First-principles data

Ba2Mn3As2O2 (I4/mmm), (100) surface, 7.8 Å film by TM (remark: not the ground state; doubtful: it includes the strain energy of another functional's geometry) → surface energy 1.05 J m-2
beta-InSe (P63/mmc), Co substituting for Se, 6.25% Co by HSE06 (remark: doubtful: the moment doesn't fit the electron count, so bands are partly filled on this k-mesh) → calculated maximum bandgap in the neighbourhood of the Fermi energy 0.686 eV, calculated HOMO-LUMO gap 0.000 eV, total magnetization of the cell 1.498 μ_B, max. atomic spin moment m_s 1.902 μ_B [experimental value: undoped InSe (P63/mmc): band gap 1.27 eV (300 K, optical absorption)]
AgCu (#65) by GGA-PBEsol → ΔH_f 0.07 eV atom⁻¹
InB5P3As3 (Cm), neutral In-on-As antisite (next to 2 B), 36-atom cell, from the pure elements by GGA-PBEsol → formation enthalpy 0.92 eV